First-principles data

ordered Zr0.5Hf0.5SiO4 (space group Cmmm, orthorhombic); DFT (PBE); mean atomic volume 10.5 A^3/atom
body-centered cubic Au; DFT (PBEsol); mean atomic volume 17.0 A^3/atom [experiment: Au (Fm-3m): volume 16.88 Å³/atom (293 K, diffraction)]
Cd3Hg3S3Te2Se (space group P31m); PET-OMAD-S+D3(BJ) (machine-learned potential); mean atomic volume 27.6 A^3/atom
BiIn (space group P4/nmm, tetragonal); PET-OMAD-S (machine-learned potential); mean atomic volume 29.0 A^3/atom [experiment: volume 29.88 Å³/atom (diffraction)]
InN (space group F-43m); PET-OMat-S (machine-learned potential); mean atomic volume 16.1 A^3/atom [experiment: InN (P63mc): volume 15.39 Å³/atom (diffraction)]
ZrBaO3 (space group I4/mcm, tetragonal); rigid-ion Morse (force field) (remark: doubtful); mean atomic volume 14.8 A^3/atom [experiment: ZrBaO3 (Pm-3m): volume 14.73 Å³/atom (diffraction)]
Ga4Ca (space group C2/m, monoclinic); MACE-MPA-0 (machine-learned potential); mean atomic volume 20.5 A^3/atom
Sn2ZnPt (space group P-3m1, trigonal); PET-MAD-S 1.6 (machine-learned potential); mean atomic volume 21.2 A^3/atom
CuNa2F4 (space group P2_1/c, monoclinic); DFT (PBEsol); mean atomic volume 12.2 A^3/atom [experiment: volume 12.26 Å³/atom (diffraction)]
PbSn3PdFe (space group C2, monoclinic); SevenNet-0 (machine-learned potential); mean atomic volume 21.5 A^3/atom
ordered Si0.5Sn0.5 (space group P-6m2, hexagonal); PET-OMAD-S (machine-learned potential); mean atomic volume 26.8 A^3/atom
GaAl5N6 (space group P31m, trigonal); PET-OMat-S (machine-learned potential); mean atomic volume 10.8 A^3/atom
Hf4Sr2PbBaO12 (space group P4/mmm, tetragonal); DFT (PBE); mean atomic volume 14.3 A^3/atom
spinel Al2CdO4; DFT (PBEsol); mean atomic volume 10.6 A^3/atom
IrTiZr2Hf4Si8 (space group Pm, monoclinic); PET-OMat-S (machine-learned potential); mean atomic volume 16.6 A^3/atom
Na3S2O (space group P3, trigonal); DFT (r2SCAN); mean atomic volume 19.1 A^3/atom
ordered Ba0.5Sr0.5HfO3 (space group Imm2, orthorhombic); PW91; mean atomic volume 14.5 A^3/atom
ordered In0.8Ga0.2As (space group Imm2, orthorhombic); CHGNet 0.3.0 (machine-learned potential); mean atomic volume 28.4 A^3/atom
ordered Al0.75In0.25N (space group Cm, monoclinic); MACE-MPA-0 (machine-learned potential); mean atomic volume 11.9 A^3/atom
Zn5Ni5Cd2 (space group P-3m1, trigonal); RPBE; mean atomic volume 14.7 A^3/atom
TaVO4 (space group Cmmm); DFT (PBEsol); mean atomic volume 10.9 A^3/atom
ordered W0.5Mo0.5Si2 (space group P-1, triclinic); DFT (PBEsol); mean atomic volume 13.3 A^3/atom
BiSbSe2Te (space group R3m, rhombohedral); r2SCAN+D3(BJ); mean atomic volume 29.8 A^3/atom
B4N2AsP (space group R3m, rhombohedral); DFT (PBE); mean atomic volume 9.4 A^3/atom